First-principles data

Within r²SCAN, chalcostibite CuSbS2 (-2.4% biaxial strain in the (001) plane, other dimensions held) is found to have an energy relative to the unstrained cell of 10.52 meV/atom and a mean in-plane stress, positive in tension of -3.559 GPa.

ordered CsNbTe0.5S0.5Se2 (P1) was studied in rev-vdW-DF2, where its calculated band gap equals 0.0 eV.

Rb4HClBr2 (P2/m) (-2% uniaxial strain along [001]) was studied in CHGNet 0.3.0+D3(BJ) (machine-learned potential) (remark: without LO-TO splitting), where its highest zone-center phonon frequency equals 519 cm⁻¹.

Within rSCAN, La4SiSeS2 (P2/m) is found to have a density of states within about 0.2 eV of the Fermi level of 0.401 states/eV per atom.

Within HSE12s, ordered Ba0.5Sr0.5F (R-3m) (+3% biaxial strain in the (0001) plane, other dimensions held) is found to have a lowest optical phonon at the zone centre (negative if imaginary) of 69.30 cm⁻¹.

HfTi4S10 (C2/m) (-1.6% biaxial strain in the (001) plane) was studied in rVV10, where its volume equals 20 Å³ per atom.

CoAl intermetallic (R-3m) was studied in r²SCAN, where its elastic constant C33 equals 419.2 GPa, its elastic constant C44 equals 129.3 GPa, its Poisson's ratio (Hill average) equals 0.215, its longitudinal speed of sound in a polycrystal equals 7.806 km/s, its transverse speed of sound in a polycrystal equals 4.706 km/s and its elastic Debye temperature equals 691.9 K. As measured, CoAl (Pm-3m) has a Debye temperature of 630 K (calorimetric, adiabatic low-temperature calorimetry).

Within SG4, TaPt intermetallic (Pmma) (remark: without LO-TO splitting) is found to have a highest zone-center phonon frequency of 183 cm⁻¹.

Lu2Se3 (lutetium selenide) (R-3c) was studied in r²SCAN, where its static dielectric constant equals 16.

Within r²SCAN+SOC, Ag4AuSn intermetallic (C2) is found to have a formation energy of 0.0 eV per atom.

Within HSE06, GaAl6P7 (gallium aluminum phosphide) (R3m) is found to have a calculated smallest direct gap of 3.113 eV and a hole mass (harmonic mean over directions) of 0.359 m_e.

Na4H4TeS3 (Cm) was studied in LDA, where its hole mass (harmonic mean over directions) equals 0.957 m_e.

Within r²SCAN, ordered Mg0.25Hg0.75S (P-43m) is found to have a mean electron effective mass of 0.10 electron masses.

Within PBEsol, Sc2CoIn intermetallic (P4/mmm) (-0.5% biaxial strain in the (100) plane) is found to have a net magnetic moment of 0.2 μB per atom.

Nb2SnSe6 (P-3m1) was studied in r²SCAN+rVV10+SOC, where its formation energy equals -0.7 eV per atom.

Within HSE06, AlB (aluminum boride) (R3m) is found to have a density of states within about 0.2 eV of the Fermi level of 0.168 states/eV per atom and a mean Fermi velocity of 13.18 10⁵ m/s.

Mn2RuC6P6 (P-31m) was studied in r²SCAN (remark: not the ground state; doubtful: two programs disagree under PBEsol), where its lattice constant c equals 6.771 Å.

Within N12, RhTeS2 (C2/m) is found to have a volume of 20 Å³ per atom.

CoIr3Sb4TeSe3 (R3) was studied in PET-OMat-S (machine-learned potential), where its elastic constant C44 equals 73.67 GPa, its highest zone-centre vibration of the computed cell equals 230.4 cm⁻¹, its energy of mixing from Ir4Sb4TeSe3 and Co4Sb4TeSe3 in the R3 structure equals 17.32 meV/atom, its Poisson's ratio (Hill average) equals 0.262, its longitudinal speed of sound in a polycrystal equals 4.542 km/s and its transverse speed of sound in a polycrystal equals 2.581 km/s.

CuSbN2 (I-42d) was studied in GAM, where its lowest optical phonon at the zone centre (negative if imaginary) equals 73.01 cm⁻¹.

Within r²SCAN, V4CN3 (Pmm2) is found to have a formation energy of -1.1 eV per atom.

3R graphite (C) was studied in r²SCAN+rVV10, where its volume equals 9 Å³ per atom. As measured, it has a volume of 8.74 Å³/atom (diffraction).

Within r²SCAN, Lu2NS (P6_3/mmc) is found to have a density of states within about 0.2 eV of the Fermi level of 0.317 states/eV per atom.

Sc3Se2S (Immm) (+2% uniaxial strain along [001], other dimensions held) was studied in r²SCAN, where its mean distance to the nearest neighbour equals 2.614 Å, its shortest distance from Se to its first shell of neighbours equals 2.689 Å and its longest distance from Se to its first shell of neighbours equals 2.887 Å.